With DFT (PBEsol), we obtain for Ti₃Zn₂Cd (Cmmm, orthorhombic) an E_form of -0.12 eV atom⁻¹.
Calculations on Ag₂CuAuSb₂ (P-4m2, tetragonal) with DFT (PBEsol) yield a mean density of states in a window of roughly ±0.4 eV centred on EF of 0.292 states/eV per atom, a max. Γ phonon freq. (computed cell) of 162.0 1/cm and a mixing enthalpy with respect to P4/nmm AgCuSb and P4/nmm AgAuSb of 8.249 meV/atom.
With DFT-LDA, we obtain for SrZnO₂ (Pnma, orthorhombic) (pressure: 12 GPa) a V/N of 11.7 Å³ per atom. When SrZnO2 (Pnma) at ambient pressure is measured, the volume is 13.90 Å³/atom (diffraction).
Calculations on ε-MoO₃ (+1.5% strain applied along the [001] axis) with optB88-vdW yield a V/N of 12.8 Å³ per atom. When unstrained MoO3 (Pnma) is measured, the volume is 12.69 Å³/atom (diffraction).
With DFT (PBEsol), we obtain for Rb₂SeBr₄ (I4/mmm, tetragonal) (biaxially strained by -1% in the (110) plane) a theoretical E_gap of 1.76 eV.
Calculations on YGa₃O₆ (R3, rhombohedral) with DFT (PBEsol) yield a V/N of 10.7 Å³ per atom.
Calculations on GaAl₄As₅ (I-4m2, tetragonal) with optB86b-vdW yield a hole effective mass (harmonic mean over directions) of 0.201 m₀.
With SCAN, we obtain for Au₂PtIn (I4/mmm, tetragonal) (remark: doubtful: it includes the strain energy of another functional's geometry) an E_form of -0.19 eV atom⁻¹.
With DFT (PBEsol), we obtain for CaZrTi₂O₇ (C2, monoclinic) (remark: without LO-TO splitting) a highest-frequency Γ mode without LO–TO splitting of 845 1/cm.
With vdW-DF3-opt2, we obtain for La₄O (Pm-3m, cubic) a lowest ω_opt(Γ) (< 0 if imaginary) of 78.75 1/cm.
Calculations on TiWCu (P4/nmm, tetragonal) (biaxially strained by +3.6% in the (110) plane) with DFT (PBEsol) yield a resistivity ρ at 300 K of 17.3 micro-ohm cm.
With GFN1-xTB (tight binding), we obtain for BAl₃P₃As (Pm, monoclinic) a lowest ω_opt(Γ) (< 0 if imaginary) of 54.97 1/cm.
With rigid-ion Morse (force field), we obtain for LiNbO3-type ZnSnO₃ (R3c, rhombohedral) (+1.5% strain applied along the [1-100] axis) a V/N of 11.1 Å³ per atom.
With PET-OMat-S (machine-learned potential), we obtain for Cd₃ZnS₄ (P3m1, trigonal) an E_form of -0.67 eV atom⁻¹.
With PET-OMAD-S (machine-learned potential), we obtain for BaSr₃Ni₄Si₄ (I4mm, tetragonal) (biaxially strained by +0.75% in the (100) plane) a lowest ω_opt(Γ) (< 0 if imaginary) of 56.92 1/cm.
With HSE06 hybrid DFT, we obtain for LaMoGeN (P4/nmm) an E_form of -0.72 eV atom⁻¹.
With r2SCAN+D4, we obtain for La₃NOS₂ (C2/m, monoclinic) a relative permittivity εr (electronic contribution, averaged over directions) of 5.592 and a polarization-averaged long-wavelength refractive index of 2.365.
With DFT (PBEsol), we obtain for BaRhO6I (P312) a hole effective mass (harmonic mean over directions) of 3.028 m₀, a shear modulus (VRH average) of 39.15 GPa, a Young's modulus E in the Hill approximation of 103.7 GPa, an elastic stiffness coefficient c11 of 192.3 GPa and an elastic stiffness coefficient c12 of 104.4 GPa.
Calculations on MgGaTlSe2Te2 (C2) with DFT (PBEsol) yield a theoretical E_gap of 0.30 eV.
With LMBJ, we obtain for AlGaTe₂ (Cm, monoclinic) a hole effective mass (harmonic mean over directions) of 0.654 m₀.
Calculations on Ga5PAs4 (Imm2) with HSE06 hybrid DFT yield a theoretical E_gap of 1.63 eV. As measured, Ga5PAs4 (alloy, F-43m) has a band gap of 1.62 eV (300 K).
With DFT-LDA, we obtain for MgHg₂Zn₂Te₅ (R3m, rhombohedral) (remark: doubtful: the gap is so narrow that the bands may be crossed or inverted) a theoretical smallest valence-to-conduction band gap at the same k-point of 0.085 eV.
Calculations on corundum-type Ti₂O₃ with DFT-LDA yield a theoretical E_gap of 0.00 eV. Experiment gives it a band gap of 0.2 eV (corundum, approximate, semiconducting phase below 390 K).
Calculations on CuPbBi (F-43m, cubic) with DFT (PBEsol) yield a compression modulus of 64 GPa.